Computed values

Task: estimate the DFT-PBEsol result for SrPtZn₄ (P6̄m2).
Answer: N(E) within ~0.2 eV of E_F 0.520 states/eV per atom

Task: estimate the MACE-MPA-0 (machine-learned potential) result for Sc4CuSeS2 (P2/m).
Answer: formation energy from the elements -1.36 eV per atom

As measured, AgNCO (P21/m) has a = 5.474, b = 6.378, c = 3.417 Å (neutron powder diffraction, on the paper's own axes) and a density of 4 g/cm³ (293 K).
Task: estimate the r2SCAN+D3(BJ) result for AgNCO (P2₁/m).
Answer: unit-cell edge length a 3.614 Å, lattice constant b 5.842 Å, cell parameter along the c axis 5.765 Å, theoretical density 4.304 g cm⁻³ and mean nearest-neighbour (NN) spacing 1.437 Å

Q: What does DFT-r2SCAN give for Ga5Al2P4Sb3 (R3m) (+2.4% biaxial strain in the (10-10) plane)?
A: The out-of-plane strain normal to (101̄0) is -1.373 %.

Q: What does PET-OMAD-S (machine-learned potential) give for K₂AlGaSe₄ (C2) (C2 order with 33% unlike pairs)?
A: The V/N is 29.1 Å³ per atom.

Task: estimate the r2SCAN+D3(BJ) result for BaSrTiRuO₆ (F4̄3m).
Answer: N(E) within ~0.2 eV of E_F 0.212 states/eV per atom, DOS spin polarization near E_F -100 % and largest local spin magnetic moment μ_spin 1.244 Bohr magnetons

Q: What does SCAN+rVV10 give for LiNbS3 (R-3)?
A: The conduction-band effective mass is 1.00 m₀.

Q: What does r2SCAN+D3(BJ) give for C₅H₄Br₂OS₂ (C2/c)?
A: The minimum distance from S to its nearest neighbors is 1.737 Å and the distance from S to its farthest first-shell neighbor is 1.770 Å.

Q: What does AM05 give for TiRu₆Si₅ (Cmmm) (+1% uniaxial strain along [010])?
A: The N(E) within ~0.4 eV of E_F is 0.207 states/eV per atom.

Task: estimate the rev-vdW-DF2 result for VTaCS₂ (P3m1).
Answer: N(E) within ~0.2 eV of E_F 0.290 states/eV per atom

Task: estimate the DFT-PBEsol result for LaAu7O12 (Im-3) (on the lattice of LaCu7O12).
Answer: N(E) within ~0.4 eV of E_F 0.240 states/eV per atom

Q: What does DFT (LDA) give for Cu₂In₂O₂SSe (P4mm)?
A: The calculated band gap is 0.00 eV.

Task: estimate the DFT-r2SCAN result for KGaC₂O₆ (R3̄).
Answer: onset energy of strong light absorption (abs. coeff. 10/μm) 5.567 eV, reflectance at 589 nm 6.420 %, n(589 nm) 1.679, optical extinction coefficient at a wavelength of 589 nm 0.000, n(193 nm) 2.009 and optical extinction coefficient at a wavelength of 193 nm 0.351

Task: estimate the PET-MAD-S 1.6 (machine-learned potential) result for Ca₄Mg₄Si₃Ge (I4mm) (+1% biaxial strain in the (001) plane).
Answer: ΔE vs. the undeformed cell 1.423 meV per atom and average in-plane normal stress (+ tensile, − compressive) 0.955 GPa

Q: What does DFT-PBEsol give for Cu₃SbTe₄ (I4̄2m) (+3% biaxial strain in the (001) plane)?
A: The N(E) within ~0.2 eV of E_F is 0.384 states/eV per atom, the ΔE vs. the undeformed cell is 8.761 meV per atom and the average in-plane normal stress (+ tensile, − compressive) is 1.702 GPa.

Task: estimate the PET-OMAD-S (machine-learned potential) result for La₂YScGa₄ (P4/mmm).
Answer: V/N 22.6 Å³ per atom

As measured, unstrained SnSe2 (P-3m1) has a volume of 25.73 Å³/atom (diffraction).
Task: estimate the HSE06+D3 result for 1T-tin diselenide (-0.75% biaxial strain in the (10-10) plane).
Answer: V/N 26.6 Å³ per atom

Task: estimate the MACE-MPA-0 (machine-learned potential) result for Sc₆TiV₃Ag₂ (I4mm) (remark: not the ground state).
Answer: lowest optical phonon frequency at Γ (imaginary shown as negative) -67.80 cm⁻¹

Task: estimate the r2SCAN+D3(BJ) result for C₆H₄BrNO (P2₁) (at 2 GPa).
Answer: lowest optical phonon frequency at Γ (imaginary shown as negative) 55.39 cm⁻¹

Q: What does DFT-HSE06 give for Nb₆Au₇ (R3̄m) (remark: doubtful: it includes the strain energy of another functional's geometry)?
A: The formation energy from the elements is 0.16 eV per atom.

Q: What does TPSSh give for Mo₂O₂ICl₇ (P1) (+1.5% biaxial strain in the (100) plane)?
A: The calculated band gap is 1.22 eV.

Task: estimate the PET-OMat-S (machine-learned potential) result for In2B2As3P (Fmm2).
Answer: V/N 20.1 Å³ per atom

As measured, LaVO4 (P21/c) has a volume of 13.91 Å³/atom (diffraction).
Q: What does SevenNet-l3i5 (machine-learned potential) give for tetragonal lanthanum vanadate?
A: The V/N is 15.6 Å³ per atom.

Q: What does DFT-r2SCAN give for Mg2Nb2Sc (I4/mmm)?
A: The V/N is 20.0 Å³ per atom.